First-principles data

Formula & Symmetry & System & Method & Remark & Formation energy [eV/atom] & lab value \\
\hline
hexagonal nickel monoselenide & - & - & MACE-MPA-0 (machine-learned potential) & - & -0.24 & NiSe (phase not stated): formation enthalpy -14.7 kcal/mol (precipitated) \\
In3Sc4GdO12 & P3m1 & - & MACE-MPA-0 (machine-learned potential) & - & -2.79 & - \\
defect stannite In2HgTe4 & - & - & PBEsol & - & -0.26 & - \\
lead aluminate & Ama2 & - & r2SCAN & - & -2.72 & - \\
demicheleite-(I) (bismuth thioiodide) & Pnma & - & r²SCAN+D3(BJ) & - & -0.65 & formation enthalpy -0.4187 eV/atom (powder, 298 K, EMF with an ionic-liquid electrolyte) \\
In2SbI & P63mc & - & SevenNet-0 (machine-learned potential) & doubtful: it includes the strain energy of another functional's geometry & -0.20 & - \\
Y2La2N3F3 & Pm & - & PET-MAD-S 1.6 (machine-learned potential) & - & -2.75 & - \\
AlGa2As3 & Cmc21 & - & LDA & doubtful: it includes the strain energy of another functional's geometry & -0.35 & - \\
CdMgSi2As4 & I-4 & - & WC & - & -0.20 & - \\
NbCrSe4 & Pmn21 & freestanding sheet, 1 layer & rev-vdW-DF2 & - & -0.56 & - \\
Sn4As3 & R-3m & - & PBE & - & -0.07 & - \\
PtTe & R-3m & - & r²SCAN+rVV10 & doubtful: two programs disagree under rev-vdW-DF2 & -0.38 & - \\